A15 Ta<sub>3</sub>Au, +1% uniaxial strain parallel to [001]; HSE06; cell volume per atom: 17.8 Å^3/atom [expt.: unstrained Ta3Au (Pm-3n): volume 17.78 Å³/atom (diffraction)]